Calculated properties

| Crystal | Space group | Case | experimental value | Theory | Remark | Result |
|---|---|---|---|---|---|---|
| NbW₃Se₈ (niobium tungsten selenide) | No. 25 | under biaxial strain of -1% in the (010) plane | - | PBE+D3(BJ) | - | E(ε) − E(0) 2.961 meV per atom; avg. in-plane stress (+ = tension) -2.320 GPa |
| Sn₄Pb₉Si₃ (tin lead silicide) | No. 156 | - | - | PET-MAD-S 1.6 (machine-learned potential) | - | shear modulus (VRH average) 15.26 GPa; Hill-averaged Young's modulus 40.39 GPa; single-crystal elastic constant C11 57.92 GPa; single-crystal elastic constant C12 27.85 GPa; single-crystal elastic constant C13 26.08 GPa; single-crystal elastic constant C33 67.90 GPa |
| CSiO₄ | No. 4 | - | - | MACE-MPA-0 (machine-learned potential) | - | formation energy -1.9 eV atom⁻¹ |
| ordered In₀.₇₅Al₀.₁₂₅Ga₀.₁₂₅S | No. 38 | under biaxial strain of +2.4% in the (010) plane | - | DFT-PBE | - | E(ε) − E(0) 4.523 meV per atom; avg. in-plane stress (+ = tension) 1.117 GPa |
| Mg₂CrB₆ (magnesium chromium boride) | No. 191 | - | - | PET-OMat-S (machine-learned potential) | - | shear modulus (VRH average) 136.9 GPa; Hill-averaged Young's modulus 325.3 GPa; single-crystal elastic constant C11 466.2 GPa; single-crystal elastic constant C12 82.49 GPa; single-crystal elastic constant C13 49.22 GPa; single-crystal elastic constant C33 306.1 GPa |
| K₂MgH₄ (potassium magnesium hydride) | No. 139 | under biaxial strain of +1.2% in the (001) plane | - | DFT-PBEsol | - | frequency of the lowest Γ-point optical mode (negative values denote imaginary frequencies) 108.8 cm⁻¹; one-third of the trace of the high-frequency dielectric tensor 3.287; n∞ (orientational average) 1.813; optical anisotropy Δn (ne − no) -0.040 |
| intermetallic FeCoNi | No. 44 | - | - | DFT-PBEsol | - | N(E) within ~0.2 eV of EF 1.124 states/eV per atom; average band velocity magnitude at EF 2.479 10⁵ m/s; spin polarization near the Fermi level -66.80 %; largest atomic spin magnetic moment 2.512 μ_B |
| Mo2Ir | Fm-3m | - | - | PET-OMat-S (machine-learned potential) | - | atomic volume 18 Å^3/atom |
| GeSSe | No. 156 | under biaxial strain of -2.4% in the (0001) plane | - | SevenNet-l3i5+D3(BJ) (machine-learned potential) | without LO-TO splitting | highest Γ-point phonon frequency 337 cm⁻¹ |
| In2AlSb3 | Imm2 | - | - | PET-OMat-S (machine-learned potential) | - | ΘD (elastic) 204.9 K |
| Li₂AuCl₃ (lithium gold chloride) | No. 164 | - | - | PET-OMAD-S (machine-learned potential) | without LO-TO splitting | highest Γ-point phonon frequency 384 cm⁻¹ |
| ordered Sn₀.₂Si₀.₈C | No. 8 | - | - | PET-OMAD-S (machine-learned potential) | without LO-TO splitting | highest Γ-point phonon frequency 846 cm⁻¹ |
| SnSiO4 | P2 | - | - | DFT-r2SCAN | - | calculated density 3.365 g/cm³; average nearest-neighbour interatomic distance 1.700 Å; cell parameter a 5.516 Å; lattice parameter b 6.080 Å; unit-cell edge length c 9.310 Å; β (conventional cell) 91.82 deg |
| CrTiCO | No. 8 | - | - | DFT-PBEsol | - | N(E) within ~0.4 eV of EF 0.620 states/eV per atom |
| GaP (gallium monophosphide) | No. 166 | under biaxial strain of -1% in the (112̄0) plane | unstrained GaP (zinc blende, F-43m): highest zone-centre phonon 367.3 cm⁻¹ (300 K, Raman scattering) | DFT-PBEsol | without LO-TO splitting | highest Γ-point phonon frequency 469 cm⁻¹ |
| ZrWO₄ (zirconium tungsten oxide) | No. 13 | - | - | DFT-PBE | - | calculated density 6.869 g/cm³; average nearest-neighbour interatomic distance 2.020 Å; cell parameter a 5.717 Å; lattice parameter b 5.732 Å; unit-cell edge length c 5.770 Å; β (conventional cell) 119.9 deg |
| ordered Mg₀.₁₂₅Cd₀.₈₇₅S₀.₇₅Se₀.₂₅ | No. 156 | - | - | DFT (LDA) | - | direction-averaged hole mass mh (harmonic mean) 0.279 m₀ |
| B1 gadolinium monoarsenide | - | - | - | DFT-HSE06 | - | magnetic moment 3.5 Bohr magnetons per atom |
| intermetallic Ti₂Ta₂NbCo₅ | No. 123 | +3% biaxial strain parallel to (110), zero out-of-plane strain | - | DFT-PBEsol | - | N(E) within ~0.2 eV of EF 1.203 states/eV per atom; avg. in-plane stress (+ = tension) 12.24 GPa |
| K₂PtC₂ (potassium platinum carbide) | No. 164 | +1.8% shear deformation between [112̄0] and [11̄00] | - | DFT-PBE | doubtful | εs 14 |
| intermetallic Mg₅In | No. 155 | - | - | WC | doubtful | N(E) within ~0.2 eV of EF 0.428 states/eV per atom |
| InGaTe₃ (indium gallium telluride) | No. 194 | - | - | WC | doubtful: it includes the strain energy of another functional's geometry | formation energy -0.1 eV atom⁻¹ |
| Li₅AgO₂S | No. 123 | -0.75% [100] uniaxial strain | - | DFT-r2SCAN | doubtful | me* 0.83 m₀ |
| Li₂NbAsO₆ | No. 146 | +3% [0001] uniaxial strain | - | PET-OMat-S+D3(BJ) (machine-learned potential) | - | atomic volume 11 Å^3/atom |
| ordered Hf₀.₅Ti₀.₅S₂ | No. 164 | -1.2% [0001] uniaxial strain | - | optB88-vdW | - | E(ε) − E(0) 0.475 meV per atom; applied uniaxial stress (σ > 0 for tension) -0.583 GPa |
| GaNbS₄ (gallium niobium sulfide) | No. 10 | under biaxial strain of -1.5% in the (100) plane | - | PBE+D3(BJ) | - | cell parameter a 5.559 Å; lattice parameter b 3.370 Å; unit-cell edge length c 6.088 Å; calculated density 4.239 g/cm³; average nearest-neighbour interatomic distance 2.404 Å; shortest center-to-vertex distance in the Ga coordination polyhedron 2.375 Å |
| In₆SbAs₅ | No. 156 | -2% [0001] uniaxial strain | - | DFT-PBEsol | - | E(ε) − E(0) 3.245 meV per atom; applied uniaxial stress (σ > 0 for tension) -1.681 GPa |
| ordered Na₀.₅Li₀.₅TaO₃ | No. 225 | - | - | MACE-MPA-0+D3(BJ) (machine-learned potential) | - | shear modulus (VRH average) 101.9 GPa; Hill-averaged Young's modulus 260.3 GPa; single-crystal elastic constant C11 429.1 GPa; single-crystal elastic constant C12 77.14 GPa; single-crystal elastic constant C44 69.56 GPa; Poisson's ratio (Voigt–Reuss–Hill average) 0.277 |
| SnGeO4 | P-421m | +1.5% shear strain between [001] and [110] | - | DFT-PBEsol | - | direction-averaged hole mass mh (harmonic mean) 1.441 m₀; E(ε) − E(0) 0.808 meV per atom; shear stress 1.580 GPa |
| LuSi2NbO8 | I-4m2 | - | - | DFT-PBEsol | - | computed min. direct gap 2.991 eV |
| LiH4GaO4 | P2/m | - | - | PBE+D3 | - | atomic volume 8 Å^3/atom |
| Hg4S3Te | P3m1 | - | - | PET-MAD-S 1.6 (machine-learned potential) | without LO-TO splitting | highest Γ-point phonon frequency 271 cm⁻¹ |